orthorhombic SnSi<sub>2</sub> (space group F222, #22) (under +1.6% of biaxial strain in the (110) plane) was studied in DFT-PBEsol, where its computed electronic gap between occupied and empty levels equals 0.128 eV.
A neutral Sn vacancy (next to 6 I) in trigonal Sn<sub>2</sub>BrI<sub>3</sub> (space group P3m1, #156) (24-atom cell) was studied in DFT (LDA) (remark: doubtful), where its total spin moment per cell equals 0.479 Bohr magnetons and its maximum atom-resolved spin moment equals 0.050 Bohr magnetons.
Within DFT-PBE, Ti2NbCN2 (space group P-3m1) is found to have a unit-cell edge length a of 3.055 Å, a cell length c of 7.562 Å, a ρ<sub>calc</sub> of 6.213 g/cc, an avg. NN distance r<sub>NN</sub> of 2.159 Å and a minimum atomic pair distance r<sub>min</sub> of 2.150 Å.
The (10-10) surface plane of wurtzite GaN (11.2 Å film) was studied in DFT-PBE, where its surface energy equals 1.56 J m⁻².
Within HSE06@PBE, monoclinic ZnAl<sub>2</sub>Se<sub>4</sub> (space group C2, #5) is found to have a computed electronic band gap of 3.21 eV. In experiments on ZnAl2Se4 (I-4), the band gap is 3.52 eV (13 K, optical energy gap).
monoclinic Si<sub>8</sub>GeCSn<sub>6</sub> (space group Cm, #8) was studied in PET-MAD-S 1.6 (machine-learned potential), where its volume per atom equals 23.8 Å³ per atom.
Within DFT-r2SCAN, the (10-11) surface of ThAg2 (space group P6/mmm) (10.3 Å film) is found to have a surface energy of 1.15 J m⁻².
The (11-20) surface plane of trigonal GaAlAsSb (space group P3m1, #156) (6.3 Å film) was studied in DFT-PBE, where its IP equals 5.03 eV.
famatinite Cu<sub>3</sub>SbS<sub>4</sub> (space group I-42m, #121) was studied in vdW-DF-cx, where its DOS within ~0.4 eV of E<sub>F</sub> equals 0.280 states/eV per atom.
monoclinic ZrSnGeSiO<sub>8</sub> (space group Pm, #6) was studied in DFT-PBEsol, where its incompressibility equals 223 GPa.
Nb2Si3C5 (space group Cm) was studied in DFT-PBEsol, where its DOS within ~0.4 eV of E<sub>F</sub> equals 0.487 states/eV per atom.
The (001) surface plane of η-AuSn<sub>4</sub> (space group Ccce, #68) (6.5 Å film) was studied in optB88-vdW (remark: doubtful), where its DOS within ~0.2 eV of E<sub>F</sub> equals 0.575 states/eV per atom.
hexagonal CaHgP (space group P-62m, #189) was studied in DFT-PBEsol, where its ρ<sub>calc</sub> equals 6.867 g/cc, its avg. NN distance r<sub>NN</sub> equals 2.864 Å, its unit-cell edge length a equals 7.429 Å, its cell length c equals 4.123 Å and its average nearest-neighbor distance around P (CN = 9) equals 2.940 Å.
Within vdW-DF2, a neutral Ge antisite on the Hg site in cubic V<sub>6</sub>HgGe (space group Pm-3, #200) (32-atom cell, from the pure elements) (remark: doubtful: it includes the strain energy of another functional's geometry) is found to have a defect formation enthalpy ΔH<sub>f</sub> of -2.77 eV.
The (001) surface plane of orthorhombic BiPO<sub>4</sub> (space group Cmcm, #63) (3.6 Å film) was studied in DFT-r2SCAN, where its surface energy equals 0.45 J m⁻².
Within DFT-PBEsol, the (11-20) surface plane of wurtzite ZnSe (8.0 Å film) is found to have an avg. NN distance r<sub>NN</sub> of 2.386 Å, a separation of the film's two opposite outermost atomic planes of 6.295 Å and a minimum atomic pair distance r<sub>min</sub> of 2.365 Å.